Within DFT-PBE, Mn3Ni2O8 (space group P-1) is found to have a calculated VBM–CBM gap of 0.4 eV.
Experiment gives TlS (I4/mcm) a band gap of 0.9 eV. Within HSEsol, TlSe-type TlS is found to have a calculated VBM–CBM gap of 1.2 eV.
Ga4La (space group I4/mmm) was studied in DFT (r2SCAN), where its calculated VBM–CBM gap equals 0.0 eV.
Within DFT (r2SCAN), SnK2F6 (space group Fm-3m) is found to have a calculated VBM–CBM gap of 6.6 eV.
EuB2O3F2 (space group Pnc2) was studied in r2SCAN+rVV10, where its calculated VBM–CBM gap equals 2.7 eV.
Within hybrid DFT (HSE06), K3ReN3 (space group Cmcm) is found to have a calculated VBM–CBM gap of 0.0 eV.
Experimentally, GaSe (P-6m2) has a band gap of 1.98 eV (modulated reflectance at room temperature). Within hybrid DFT (HSE06), GaSe (space group P-6m2) is found to have a calculated VBM–CBM gap of 1.9 eV.
RbAu3Br4 (space group C2/m) was studied in r2SCAN+rVV10, where its calculated VBM–CBM gap equals 2.6 eV.
K3VO4 (space group Pnma) (no spin) was studied in r2SCAN+U, where its calculated VBM–CBM gap equals 4.5 eV.
GaY3Si (space group Pmc2_1) was studied in DFT (r2SCAN), where its calculated VBM–CBM gap equals 0.0 eV.
Experiment gives SrP2O6 (amorphous) an optical gap of 6.8 eV (metaphosphate glass, thin sample, edge at 180 nm, VUV transmission edge). SrP2O6 (space group Fdd2) was studied in DD-r2SCANH with spin-orbit coupling, where its calculated VBM–CBM gap equals 10.1 eV.
KTlMnO4 (space group P-3m1) was studied in DFT (r2SCAN), where its calculated VBM–CBM gap equals 0.0 eV.
As measured, Ag2Se (P212121) has a band gap of 0.07 eV (approximate). Within DFT (r2SCAN), Ag2Se (space group I4_1/acd) (non-spin-polarized) is found to have a calculated VBM–CBM gap of 0.0 eV.
RbYSe2 (space group R-3m) was studied in r2SCAN+rVV10, where its calculated VBM–CBM gap equals 2.3 eV.
Within DFT (r2SCAN), Ir2ScC2 (space group P-3m1) is found to have a calculated VBM–CBM gap of 0.0 eV.
alpha-AlLiO2 was studied in hybrid DFT (HSE06), where its calculated VBM–CBM gap equals 8.4 eV.
PtNbTi2 (space group Ama2) was studied in DFT (r2SCAN), where its calculated VBM–CBM gap equals 0.0 eV.
Within hybrid DFT (HSE06), InBiBa2Te5 (space group Cmc2_1) is found to have a calculated VBM–CBM gap of 1.4 eV.
PtCaSrAs (space group P4/nmm) was studied in DFT-PBE, where its calculated VBM–CBM gap equals 0.0 eV.
Within r2SCAN+U, LiVO5As (space group Pnma) is found to have a calculated VBM–CBM gap of 1.8 eV.
Experiment gives ZnLi2SiS4 (orthorhombic) a band gap of 3.9 eV. Within DD-r2SCANH with spin-orbit coupling, ZnLi2SiS4 (space group Pc) is found to have a calculated VBM–CBM gap of 5.5 eV.
Within hybrid DFT (HSE06), In2Po2Te (space group R3m) is found to have a calculated VBM–CBM gap of 0.3 eV.
Experiment gives MgGa2Se4 (I-4) a band gap of 2.96 eV (defect chalcopyrite-like, tetragonal, powder, 300 K, UV-Vis-NIR diffuse reflectance). Within HSE06+D3, MgGa2Se4 (space group I-4) is found to have a calculated VBM–CBM gap of 3.1 eV.
Fe2MnO2F4 (space group P4_2/mnm) was studied in HSE06+D3, where its calculated VBM–CBM gap equals 2.4 eV.